PBE run on Pd, neutral monovacancy, 27 atoms per supercell, pure elements as reference finished: formation energy = 1.3 eV [experiment: Pd (Fm-3m): vacancy formation energy = 1.85 eV (by positron annihilation)]
PET-MAD-S 1.6 (machine-learned potential) run on NbTaTiN₃ [Pmm2, No. 25], neutral tantalum antisite on the titanium site, 24 atoms per supercell, pure elements as reference finished: formation energy = 0.8 eV
r2SCAN run on Ga₃In₂P₃As₂ [Cm, No. 8], neutral indium antisite on the gallium site (next to 1 As and 3 P), 30 atoms per supercell, pure elements as reference (remark: doubtful: it includes the strain energy of another functional's geometry) finished: formation energy = 0.1 eV
LDA run on ReWTa₂S₈ [Pmm2, No. 25], neutral sulfur monovacancy (next to 2 Ta and 1 W), 24 atoms per supercell, pure elements as reference (remark: doubtful: it includes the strain energy of another functional's geometry) finished: formation energy = 3.4 eV
PET-OMat-S (machine-learned potential) run on wurtzite AlP [P63mc], neutral P-on-Al antisite, 36-atom cell, P-rich finished: formation energy = 1.6 eV
PBEsol run on AlScN₂ [Cmmm, No. 65], neutral aluminum monovacancy, +1.6% biaxial strain in the (110) plane (cubic {100}), 32-atom supercell, referenced to the pure elements finished: formation energy = 6.3 eV
vdW-DF-cx run on Ga₂In₂SbAs₃ [R3m, No. 160], neutral arsenic antisite on the indium site (next to 3 As and 1 Sb), 32 atoms per supercell, pure elements as reference (remark: doubtful: it includes the strain energy of another functional's geometry) finished: formation energy = 1.5 eV
PET-MAD-S 1.6 (machine-learned potential) run on MoWNb [P3m1, No. 156], neutral niobium antisite on the tungsten site, 27 atoms per supercell, pure elements as reference finished: formation energy = 0.0 eV